Computed values

Sc2In3BN6 [Cm, monoclinic] by GGA-PBE => mean atomic volume 13.8 Å³/atom
Hg [P6/mmm, hexagonal] by GGA-PBE => mean atomic volume 29.6 Å³/atom [experimental value: Hg (P21/c): volume = 45.13 Å³/atom (diffraction)]
SnPtS4 [C2/m], +3% uniaxial strain along [001] by PET-OMat-S+D3(BJ) (machine-learned potential) => mean atomic volume 20.9 Å³/atom
Hf3TiCN3 [P4mm, tetragonal] by GGA-PBE => mean atomic volume 11.5 Å³/atom
Cu3GaN [Pm-3m, cubic], under an applied pressure of 10 GPa by GGA-PBE => mean atomic volume 11.8 Å³/atom
AgIn2 [Fm-3m] by AM05 => mean atomic volume 23.8 Å³/atom [experimental value: AgIn2 (I4/mcm): volume = 22.17 Å³/atom (diffraction)]
cubic spinel CdIn2O4, +1% strain applied along the [110] axis by GGA-PBE => mean atomic volume 14.6 Å³/atom [experimental value: unstrained CdIn2O4 (Fd-3m): volume = 13.75 Å³/atom (diffraction)]
cubic CsCdCl3 [Pm-3m, cubic] by GGA-PBE => mean atomic volume 30.0 Å³/atom [experimental value: volume = 28.12 Å³/atom (diffraction)]